| Compound | Symmetry | Functional | Volume [Å³ per atom] | observed |
|---|---|---|---|---|
| Sr3NiGe5 | P-62m | DFT (PBEsol) | 23.3 | - |
| PtS | P42/m | r2SCAN+D4 | 17.1 | PtS (P42/mmc): volume 18.36 Å³/atom (diffraction) |
| Sb4Br3 | P-3 | r2SCAN+D4 | 36.3 | - |
| Li5MgSiP | P-6m2 | DFT (r2SCAN) | 16.6 | - |
| K2UO4 | Pbam | DFT (r2SCAN) | 17.4 | K2UO4 (I4/mmm): volume 17.62 Å³/atom (diffraction) |
| CsCrSbO6 | P21/m | DFT (r2SCAN) | 18.0 | - |
| orthorhombic perovskite YScO3 | - | DFT (r2SCAN) | 12.2 | - |
| Cu3VO4 | Cm | DFT (r2SCAN) | 11.2 | - |